Lattice constant c, by material and method

Cs2SbCl6 (I41/amd): calculated: PBEsol 20.6 Å | measured: 21.009 Å (powder neutron diffraction)
ThCr2Si2-type LaNi2As2: calculated: PBEsol 9.971 Å; r2SCAN 10.15 Å | measured: 9.93 Å (tetragonal ThCr2Si2-type, diffraction)
Si2O3H2 (R-3): calculated: r²SCAN+D3(BJ) 14.76 Å | measured: 15.357 Å (diffraction); 15.149 Å (29 K, diffraction); 15.162 Å (single crystal, 100 K, single-crystal X-ray diffraction)
PrTlTe2 (R-3m): calculated: PBEsol 23.94 Å | measured: 24.23 Å (α-NaFeO2 type)
LuAg2 (I4/mmm): calculated: RPBE 9.308 Å; HSE06 9.195 Å; LAK 9.42 Å; r2SCAN 9.113 Å; BLYP 9.25 Å | measured: 9.113 Å (MoSi2 type)
AgTaF6 (P42/mcm): calculated: PBEsol 9.419 Å; r2SCAN 9.335 Å | measured: 9.605 Å (diffraction)
Sn2TiO4 (P42/mbc): calculated: PBEsol 5.914 Å; r2SCAN 5.924 Å; HSE06 5.913 Å | measured: 5.923 Å (X-ray diffraction)
Tb2O2S (P-3m1): calculated: PBEsol 6.532 Å | measured: 6.6 Å (hexagonal)
Mn5Si3-type Mo5Si3: calculated: PBE 5.065 Å; r2SCAN 5.043 Å | measured: 4.992 Å (Mn5Si3 type, stabilised with traces of carbon); 5.002 Å (D8_8); 4.982 Å (Mn5Si3 type, Nowotny phase)
CrSe (P63/mmc): calculated: PBEsol 5.819 Å | measured: 6.02 Å (NiAs type, given for 50-53.5 at% Se); 6.019 Å (NiAs type)
H4MnAs3NS6 (R3): calculated: r2SCAN 11.11 Å; HSE06 11.36 Å | measured: 10.854 Å (93 K, diffraction)
Pt5InP (P4/mmm): calculated: PBE 7.076 Å; PBEsol 6.978 Å; r2SCAN 7.022 Å | measured: 6.95 Å (tetragonal); 6.981 Å (powder, Rietveld refinement); 6.974 Å (tetragonal 1-5-1 layered structure, 300 K, synchrotron powder XRD)